Computed values

According to PBE, Ca$_{2}$AsF in P-3m1 has a volume of 24.2 Å³ per atom.

At the PBE level, BaSrTi$_{2}$O$_{6}$ in P4/mmm (P = 6 GPa) shows a volume of 12.3 Å³ per atom.

At the r²SCAN level, SrTi$_{2}$PbO$_{6}$ in P4/mmm (P = 2 GPa) shows a volume of 12.0 Å³ per atom.

At the PET-OMat-S+D3(BJ) (machine-learned potential) level, BeHgTe₄Zn₂ in I4̄2m, #121 shows a volume of 28.0 Å³ per atom.

Experimentally, MgTe (P63mc) has a volume of 32.42 Å³/atom (diffraction). At the PET-OMAD-S (machine-learned potential) level, MgTe in Fm-3m shows a volume of 25.7 Å³ per atom.

According to PET-OMat-S (machine-learned potential), MnPtCo2 in P4mm has a volume of 12.7 Å³ per atom.

According to PBE, ErY3Cr16P4 in P6/mmm has a volume of 14.5 Å³ per atom.

According to PBEsol, Cr4VN5 in R-3m has a volume of 8.4 Å³ per atom.

According to PBE, BaPbTi$_{2}$O$_{6}$ in Fm-3m has a volume of 12.8 Å³ per atom.

According to PBE, C15 RbBi$_{2}$ has a volume of 38.2 Å³ per atom.

According to LAK, InGaSb$_{2}$ in P3m1 has a volume of 34.2 Å³ per atom.

At the MACE-MPA-0 (machine-learned potential) level, Ru$_{2}$GeSi in Pmc2$_{1}$ shows a volume of 14.4 Å³ per atom.

According to PET-MAD-S 1.6 (machine-learned potential), BHfN2Cl in I-4m2 has a volume of 13.6 Å³ per atom.

In the lab, unstrained Mn5O8 (C2/m) shows a volume of 10.42 Å³/atom (diffraction). According to PBEsol, Mn5O8 in C2/m (-1.2% uniaxial strain along [010]) (remark: doubtful: this method may have relaxed the cell to another structure than the given one) has a volume of 9.9 Å³ per atom.

According to LDA, La$_{2}$AlRuO$_{6}$ in P4/mmm (P = 3 GPa) has a volume of 11.0 Å³ per atom.

In the lab, unstrained AlPO4 (P3221) shows a volume of 12.88 Å³/atom (298 K, diffraction). At the CHGNet 0.3.0+D3(BJ) (machine-learned potential) level, berlinite (AlPO$_{4}$) in P3$_{1}$21 (-0.8% (0001) biaxial strain) shows a volume of 12.6 Å³ per atom.